DFT results

Calculations on Ag3AuTe2 (Pc) with r²SCAN+rVV10 yield a shear modulus of 12 GPa and a Young's modulus of 31 GPa. Calculations on Sc3FeC4 (#71) with PBE yield a largest atomic moment of 0.74 μB, a magnetisation of 0.00 T, a size of the spin polarisation at Fermi level of 0.0 % and a lead of parallel spins over the best other order of -8 meV per magnetic atom. With the Bethe-Salpeter equation (on r²SCAN's bands), we obtain for Cu8B24S13 (P1) a binding energy of the lowest singlet exciton by the Bethe-Salpeter equation of 0.205 eV, a separation of the lowest singlet from the first that isn't dark of 68 meV and a height of the lowest singlet exciton above the lowest triplet of 14.6 meV. Calculations on CsRbSe (P4/nmm) with r²SCAN+rVV10 yield a volume of 45.3 Å³ per atom. With HSE06, we obtain for RbCaBiF6 (#174) a theoretical least direct gap of 7.10 eV. With HSEsol, we obtain for Hg2SnSe4 (I-4) a theoretical band gap of 0.97 eV. Calculations on orthorhombic Sb2S3 with r²SCAN+rVV10 yield a density of 4.56 g/cm³, an energy above competing phases of -68 meV/atom and a cohesive energy of 3.28 eV/atom. Experiment gives Sb2S3 (Pnma) a density of 4.562 g/cm³ and a cohesive energy of 3.12 eV per atom (heats of formation). With r2SCAN, we obtain for NaPt2Al (#194) a volume of 17.3 Å³ per atom. With an independent-particle absorption spectrum (r²SCAN+rVV10, shifted to HSE06's gap), we obtain for NbSe2Cl2 (#12) (gap: HSE06, wavelength: 589, thickness: 500) a theoretical height of the onset of absorption above the band gap of 0.30 eV, a spread of the onset of absorption between polarisations of 1.14 eV, an absorption coefficient at 589 nm of 1.06 per μm, a limiting solar efficiency of a film 500 nm thick of 19.9 %, a refractive index at 589 nm of 2.80 and a birefringence at 589 nm of 0.321. With r2SCAN, we obtain for Lu2O3 (#167) a formation energy of -3.82 eV per atom. In the lab, Lu2O3 (Ia-3) shows a formation enthalpy of -1896 kJ/mol (298 K). With r2SCAN, we obtain for P2S3 (#199) (without spin polarization) a formation energy of -0.10 eV per atom. In the lab, P2S3 (phase not stated) shows a formation enthalpy of -19.2 kcal/mol (298 K). With r2SCAN, we obtain for K2Zn2W3O12 (#5) a magnetic moment of 0.00 μB per atom. With PBE, we obtain for V3In (#194) a formation energy of 0.15 eV per atom. Calculations on CuClF (#59) with r²SCAN+rVV10 yield a volume of 17.3 Å³ per atom. Calculations on SrHgSnS4 (#40) with HSE06 yield a theoretical band gap of 2.70 eV. In the lab, it shows a band gap of 2.72 eV (powder). Calculations on LiBeBN2 (#156) with r2SCAN yield a theoretical band gap of 4.60 eV. Calculations on Ta3V3IrAu (R3) with r2SCAN yield a magnetic moment of 0.08 μB per atom. With DFT (HSE06), we obtain for CoF3 (#15) a band gap of the HSE06 run from which G0W0 starts of 4.09 eV. Calculations on Hf7Ge3O20 (P1) with r2SCAN yield a theoretical least direct gap of 4.37 eV. With PBE, we obtain for SrMoSiN4 (#82) a volume of 16.6 Å³ per atom. With r2SCAN, we obtain for HfInB (#187) a theoretical band gap of 0.00 eV. Calculations on Fe4Co2NiIr (P4/mmm) with r2SCAN yield a theoretical band gap of 0.00 eV. Calculations on NaBa2AsTe (#129) with r²SCAN+rVV10 yield a density of 4.47 g/cm³, an energy above competing phases of 139 meV/atom and a cohesive energy of 3.59 eV/atom. Calculations on bixbyite-type V2O3 with r2SCAN yield a largest atomic moment of 1.65 μB, a magnetisation of 0.91 T, a size of the spin polarisation at Fermi level of 100 % and a lead of parallel spins over the best other order of 7 meV per magnetic atom. When V2O3 (Ia-3) is measured, the ordered moment is 0.71 μB (cubic bixbyite, for V, 4 K, neutron powder diffraction). Calculations on ScMn4Al8 (#139) with r2SCAN yield a magnetic moment of 0.00 μB per atom. Calculations on AlAsO3 (#182) with r²SCAN+rVV10 yield a bulk modulus of 57 GPa. With r²SCAN+rVV10, we obtain for CuTa3S6 (P6322) a volume of 17.5 Å³ per atom. With r²SCAN+U, we obtain for Mn2Fe2O5F3 (Amm2) (remark: the magnetic order is undecided) a largest atomic moment of 3.96 μB, a magnetisation of 0.28 T and a lead of parallel spins over the best other order of -46 meV per magnetic atom. Calculations on K2TiSiO5 (#36) with r2SCAN yield a density of 2.44 g/cm³, an energy above competing phases of 34 meV/atom and a cohesive energy of 5.61 eV/atom. With G0W0 with the Wannier-Mott model (from r²SCAN), we obtain for Na2SrSe2 (#164) (remark: with the binding by the Wannier-Mott model) a theoretical optical gap by G0W0 and the Bethe-Salpeter equation of 4.14 eV. With r2SCAN, we obtain for ScZrIn2 (#123) a volume of 22.1 Å³ per atom. With HSE06, we obtain for CaMn2O4 (#70) a volume of 11.9 Å³ per atom. Experimentally, CaMn2O4 (Pbcm) has a volume of 10.89 Å³/atom (293 K, diffraction).